Q: What does rev-vdW-DF2 give for Bi4SeTe5 (space group P2/m)?
A: The mean atomic volume is 34 Å3/atom.

Measurements on O2Sn (P42/mnm) find a volume of 11.92 Å³/atom (diffraction).
Task: estimate the r²SCAN result for orthorhombic O2Sn (space group Pnma, No. 62).
Answer: mean atomic volume 14 Å3/atom

Q: What does PBEsol give for La4AgZn2Al (space group C2/m)?
A: The mean atomic volume is 26 Å3/atom.

Q: What does PBEsol give for tetragonal CuOSeY (space group P4/nmm, No. 129)?
A: The mean atomic volume is 16 Å3/atom.

Task: estimate the r²SCAN result for monoclinic Ag2Br4Pb (space group C2/m, No. 12).
Answer: mean atomic volume 32 Å3/atom

Q: What does optPBE-vdW give for monoclinic Al10As7Ga2PSb4 (space group Cm, No. 8)?
A: The mean atomic volume is 26 Å3/atom.

Experimentally, PtS2 (P-3m1) has a volume of 18.26 Å³/atom (diffraction).
Q: What does rev-vdW-DF2 give for orthorhombic PtS2 (space group Pbca, No. 61)?
A: The mean atomic volume is 20 Å3/atom.

Q: What does r2SCAN+SOC give for La3Al2Ga2 (space group Immm)?
A: The mean atomic volume is 27 Å3/atom.

Task: estimate the PET-OMat-S (machine-learned potential) result for rhombohedral CGe5Si4 (space group R3m, No. 160).
Answer: mean atomic volume 20 Å3/atom

Q: What does MACE-MPA-0 (machine-learned potential) give for TiMn7In (space group Imm2) (remark: doubtful: it relaxed to a cell whose proportions differ from the given one's by over 8%)?
A: The mean atomic volume is 13 Å3/atom.

Task: estimate the HSE12 result for CdGaAsSe (space group R3m).
Answer: mean atomic volume 25 Å3/atom

Task: estimate the r²SCAN result for CaAuInGa (space group Cmc21).
Answer: mean atomic volume 22 Å3/atom

As measured, GeSe (Pnma) has a volume of 22.57 Å³/atom (diffraction).
Q: What does r2SCAN+rVV10 give for trigonal GeSe (space group P3m1, No. 156)?
A: The mean atomic volume is 26 Å3/atom.

Q: What does SevenNet-l3i5 (machine-learned potential) give for cubic AuMgSb (space group F-43m, No. 216)?
A: The mean atomic volume is 23 Å3/atom.

Q: What does PBEsol give for orthorhombic Rh5Si3 (space group Pbam, No. 55)?
A: The mean atomic volume is 13 Å3/atom.

Task: estimate the PBEsol result for RbBrF (space group I4/mmm).
Answer: mean atomic volume 26 Å3/atom